Calculated properties

cubic Co1 La2 O6 Ti1 (space group Fm-3m) was studied in r2SCAN meta-GGA, where its lattice parameter a equals 7.823 Å, its density equals 6.668 g cm⁻³, its average nearest-neighbour interatomic distance equals 2.100 Å, its shortest Co nearest-neighbour distance equals 1.985 Å and its longest Co bond length in the first coordination shell equals 1.985 Å.
Within DFT (PBEsol), trigonal C1 N4 Ti2 W3 (space group P3m1) (biaxially strained by -1% in the (0001) plane) is found to have a lattice parameter a of 2.840 Å, a lattice parameter c of 13.94 Å, a density of 12.20 g cm⁻³, an average nearest-neighbour interatomic distance of 2.130 Å, a shortest Ti nearest-neighbour distance of 2.107 Å and a longest Ti bond length in the first coordination shell of 2.193 Å.
Within r2SCAN meta-GGA, orthorhombic Cu1 S1 Sc1 Te1 (space group Pmm2) (uniaxial [001] strain of -3%) is found to have a lattice parameter a of 4.067 Å, a unit-cell parameter b of 4.842 Å, a lattice parameter c of 4.356 Å, a density of 5.191 g cm⁻³, an average nearest-neighbour interatomic distance of 2.460 Å and a shortest S nearest-neighbour distance of 2.321 Å.
BaPbNb2O6 (space group P4mm) (+2% biaxial strain in the (001) plane) was studied in DFT (PBEsol), where its lattice parameter a equals 5.868 Å, its lattice parameter c equals 4.016 Å, its density equals 7.521 g cm⁻³, its average nearest-neighbour interatomic distance equals 2.179 Å, its shortest Nb nearest-neighbour distance equals 1.997 Å and its longest Nb bond length in the first coordination shell equals 2.075 Å.
Within DFT (PBE), tetragonal Ge2 Pb1 Si1 (space group P-4m2) (P222 atomic arrangement) is found to have a lattice parameter a of 4.267 Å, a lattice parameter c of 5.947 Å, a density of 5.839 g cm⁻³ and an average nearest-neighbour interatomic distance of 2.548 Å.
Within PBE+U, Li3Co3RuO8 (space group R-3m) is found to have a lattice parameter a of 5.767 Å and a lattice parameter c of 14.41 Å.
Within DFT (PBE), orthorhombic As1 Os1 P1 (space group Pmn2$_1$) is found to have a lattice parameter a of 2.996 Å, a unit-cell parameter b of 5.310 Å, a lattice parameter c of 6.089 Å, a density of 10.15 g cm⁻³ and an average nearest-neighbour interatomic distance of 2.362 Å.
monoclinic ordered GeS$_{0.25}$Se$_{0.75}$ (space group Pm) (biaxially strained by -1% in the (001) plane) was studied in rev-vdW-DF2, where its lattice parameter a equals 4.329 Å, its unit-cell parameter b equals 3.803 Å, its lattice parameter c equals 10.97 Å, its density equals 5.144 g cm⁻³, its average nearest-neighbour interatomic distance equals 2.538 Å and its shortest S nearest-neighbour distance equals 2.436 Å.
ZnB2CSi (space group Pmn21) (at 1.5 GPa) was studied in DFT (PBEsol), where its lattice parameter a equals 2.788 Å, its unit-cell parameter b equals 10.48 Å, its lattice parameter c equals 4.119 Å, its density equals 3.506 g cm⁻³, its average nearest-neighbour interatomic distance equals 1.838 Å and its shortest B nearest-neighbour distance equals 1.572 Å.
Experiment gives unstrained Ta2O5 (phase not stated) a density of 8.2 g/cm³ (printed as specific gravity). Ta2O5 (space group Pmm2) (-2.4% uniaxial strain along [010]) was studied in DFT (PBEsol), where its lattice parameter a equals 3.827 Å, its unit-cell parameter b equals 7.131 Å, its lattice parameter c equals 6.248 Å, its density equals 8.607 g cm⁻³, its average nearest-neighbour interatomic distance equals 1.929 Å and its shortest O nearest-neighbour distance equals 1.923 Å.
monoclinic Mn3 Na2 O8 Ti1 (space group Cc) was studied in PBE+U, where its lattice parameter a equals 6.252 Å, its unit-cell parameter b equals 10.32 Å, its lattice parameter c equals 10.17 Å and its lattice angle β of the conventional cell equals 97.10 degrees.
Measurements on Sc2PbS4 (Pnma) find a = 11.659, b = 3.753, c = 13.693 Å (diffraction, on the paper's own axes). Measurements on Sc2PbS4 (orthorhombic) find a density of 4.711 g/cm³ (X-ray density). Sc2PbS4 (space group Pnma) was studied in DFT (PBE), where its lattice parameter a equals 11.78 Å, its unit-cell parameter b equals 3.778 Å, its lattice parameter c equals 13.76 Å, its density equals 4.615 g cm⁻³, its average nearest-neighbour interatomic distance equals 2.643 Å and its shortest Sc nearest-neighbour distance equals 2.551 Å.
cubic Ag1 Co1 In1 Pd1 (space group F-43m) (at 4 gigapascals) was studied in DFT (PBEsol), where its lattice parameter a equals 6.223 Å, its density equals 10.69 g cm⁻³, its average nearest-neighbour interatomic distance equals 2.695 Å and its ⟨d⟩ from the Co site to its 8 NNs equals 2.695 Å.
cubic Br6 Cs3 Lu1 (space group Fm-3m) was studied in r2SCAN meta-GGA, where its lattice parameter a equals 12.22 Å, its density equals 3.836 g cm⁻³, its average nearest-neighbour interatomic distance equals 3.117 Å, its shortest Lu nearest-neighbour distance equals 2.733 Å and its longest Lu bond length in the first coordination shell equals 2.733 Å.
Within DFT (PBEsol), hexagonal C8 Rb1 (space group P6/mmm) is found to have a lattice parameter a of 4.962 Å, a lattice parameter c of 5.608 Å, a density of 2.521 g cm⁻³ and an average nearest-neighbour interatomic distance of 1.623 Å.
Within r2SCAN meta-GGA, orthorhombic ordered Hg$_{0.25}$Zn$_{0.75}$Se$_{0.5}$Te$_{0.5}$ (space group Pmm2) (biaxially strained by +1% in the (001) plane) is found to have a lattice parameter a of 4.277 Å, a unit-cell parameter b of 4.296 Å, a lattice parameter c of 11.93 Å, a density of 6.137 g cm⁻³, an average nearest-neighbour interatomic distance of 2.562 Å and a shortest Hg nearest-neighbour distance of 2.686 Å.
Within DFT (PBE), hexagonal La2 Ni9 Si6 (space group P6/mmm) is found to have a lattice parameter a of 5.307 Å and a lattice parameter c of 10.61 Å.
orthorhombic Cu1 Na1 S4 Y2 (space group Cmcm) (uniaxial [001] strain of -0.75%) was studied in DFT (PBEsol), where its lattice parameter a equals 3.857 Å, its unit-cell parameter b equals 12.93 Å, its lattice parameter c equals 13.37 Å, its density equals 3.912 g cm⁻³, its average nearest-neighbour interatomic distance equals 2.528 Å and its shortest Y nearest-neighbour distance equals 2.681 Å.
Within r²SCAN+D3(BJ), orthorhombic Mo3 Re1 S8 (space group Imm2) (biaxially strained by -1% in the (010) plane) is found to have a lattice parameter a of 3.132 Å, a unit-cell parameter b of 24.70 Å, a lattice parameter c of 5.447 Å, a density of 5.758 g cm⁻³, an average nearest-neighbour interatomic distance of 2.386 Å and a shortest Mo nearest-neighbour distance of 2.393 Å.
BaPbTiSnO6 (space group P42/mmc) (-0.8% uniaxial strain along [001]) was studied in DFT (PBE), where its lattice parameter a equals 5.772 Å, its lattice parameter c equals 8.083 Å, its density equals 7.486 g cm⁻³, its average nearest-neighbour interatomic distance equals 2.168 Å, its shortest Ti nearest-neighbour distance equals 1.969 Å and its longest Ti bond length in the first coordination shell equals 1.990 Å.
Within PBE+D3(BJ), MoWS4 (space group C2/m) (+0.5% biaxial strain in the (100) plane) is found to have a lattice parameter a of 24.77 Å, a unit-cell parameter b of 3.167 Å, a lattice parameter c of 5.487 Å, a density of 6.456 g cm⁻³, an average nearest-neighbour interatomic distance of 2.405 Å and a shortest S nearest-neighbour distance of 2.402 Å.
Experimentally, unstrained Ge3 N4 (P31c) has a = 8.202, c = 5.941 Å (powder). Experimentally, unstrained Ge3 N4 (α, P31c) has a density of 5.25 g/cm³. trigonal Ge3 N4 (space group P31c) (uniaxial [1-100] strain of -0.75%) was studied in DFT (PBEsol), where its lattice parameter a equals 8.183 Å, its lattice parameter c equals 5.956 Å, its density equals 5.242 g cm⁻³, its average nearest-neighbour interatomic distance equals 1.832 Å, its shortest N nearest-neighbour distance equals 1.824 Å and its longest N bond length in the first coordination shell equals 1.851 Å.
Within PBE+U, Sr3Ru2CoO9 (space group P-1) is found to have a lattice parameter a of 5.696 Å, a unit-cell parameter b of 5.701 Å and a lattice parameter c of 13.67 Å.
Within DFT (PBEsol), InGaAlSb3 (space group Imm2) (-1% biaxial strain in the (100) plane) is found to have a lattice parameter a of 4.460 Å, a unit-cell parameter b of 4.392 Å, a lattice parameter c of 18.59 Å, a density of 5.260 g cm⁻³, an average nearest-neighbour interatomic distance of 2.678 Å and a shortest Al nearest-neighbour distance of 2.658 Å.
Measurements on PbCrO4 (P21/c) find b = 7.41, c = 6.779 Å (monazite-type monoclinic, 300 K, P21/n setting, powder XRD, on the paper's own axes). PbCrO4 (space group P21/c) was studied in PBE+U, where its lattice parameter a equals 6.907 Å, its unit-cell parameter b equals 7.597 Å, its lattice parameter c equals 8.853 Å and its lattice angle β of the conventional cell equals 126.6 degrees.
Experiment gives K2PtBr6 (Fm-3m) a = 10.35 Å (K2PtCl6 type) and a density of 4.66 g/cm³. vacancy-ordered double perovskite K$_2$PtBr$_6$ was studied in DFT (PBE), where its lattice parameter a equals 10.56 Å, its density equals 4.239 g cm⁻³ and its average nearest-neighbour interatomic distance equals 2.775 Å.
In experiments on GaAs (P63mc), a = 3.989, c = 6.564 Å (powder). In experiments on GaAs (F-43m), the density is 5.32 g/cm³ (semi-insulating). WZ GaAs was studied in DFT (PBE), where its lattice parameter a equals 4.066 Å, its lattice parameter c equals 6.700 Å, its density equals 5.007 g cm⁻³, its average nearest-neighbour interatomic distance equals 2.495 Å and its minimum distance from Ga to any other atom equals 2.495 Å.
Within DFT (PBEsol), tetragonal Mg5 Na2 Sn3 (space group I4/mmm) is found to have a lattice parameter a of 4.657 Å, a lattice parameter c of 23.49 Å, a density of 3.413 g cm⁻³, an average nearest-neighbour interatomic distance of 2.990 Å, a shortest Mg nearest-neighbour distance of 2.871 Å and a longest Mg bond length in the first coordination shell of 3.564 Å.
Within DFT (PBEsol), trigonal Cd2 Mg1 Se1 Te2 (space group P3m1) (uniaxial [1-100] strain of -0.8%) is found to have a lattice parameter a of 4.451 Å, a lattice parameter c of 10.95 Å, a density of 5.128 g cm⁻³, an average nearest-neighbour interatomic distance of 2.712 Å, a shortest Se nearest-neighbour distance of 2.647 Å and a longest Se bond length in the first coordination shell of 2.655 Å.
In the lab, Ga2O3 (R-3c) shows a = 4.98, c = 13.49 Å (corundum type) and a density of 6.4666 g/cm³ (α, corundum). α-Ga2O3 (space group R-3c) was studied in DFT (PBEsol), where its lattice parameter a equals 5.005 Å, its lattice parameter c equals 13.45 Å, its density equals 6.400 g cm⁻³, its average nearest-neighbour interatomic distance equals 1.932 Å, its shortest Ga nearest-neighbour distance equals 1.932 Å and its longest Ga bond length in the first coordination shell equals 2.078 Å.
Within rev-vdW-DF2, trigonal C5 Ge1 Si5 Sn1 (space group P3m1) is found to have a lattice parameter a of 3.090 Å, a lattice parameter c of 18.86 Å, a density of 4.171 g cm⁻³ and an average nearest-neighbour interatomic distance of 1.970 Å.
Within DFT (PBE), cubic Nd1 O6 Sr1 Ta1 Zn1 (space group F-43m) (remark: not the ground state) is found to have a lattice parameter a of 8.044 Å, a density of 7.327 g cm⁻³ and an average nearest-neighbour interatomic distance of 2.156 Å.